{"compound": "zinc-blende HgSe", "space_group": "F-43m", "experimental value": "shear modulus = 14.8 GPa (isotropic average of measured elastic constants), C11 = 61 GPa (cubic), C12 = 51 GPa (single crystal), C44 = 23.07 GPa (0 K, 10 MHz ultrasonic pulse-echo), Poisson's ratio = 0.361 (isotropic average of measured elastic constants)", "method": "PBE+D4", "remark": "doubtful", "VRH shear modulus G [GPa]": 10.09, "Hill Young's modulus E_H [GPa]": 28.27, "C11 [GPa]": 53.61, "C12 [GPa]": 44.84, "C44 [GPa]": 17.44, "Poisson's ratio from the Hill-averaged bulk and shear moduli": 0.401}
{"compound": "monoclinic Y3InO6", "space_group": "Pc, #7", "method": "MACE-MPA-0 (machine-learned potential)", "VRH shear modulus G [GPa]": 56.86, "Hill Young's modulus E_H [GPa]": 150.3, "highest Γ-point phonon frequency of the simulation cell [cm⁻¹]": 552.8, "energy of mixing ΔE_mix (reference states: In2O3 and Y2O3, both in space group Pbcn) [meV per atom]": 9.452, "Poisson's ratio from the Hill-averaged bulk and shear moduli": 0.322, "aggregate compressional wave velocity V_P [km s⁻¹]": 6.191}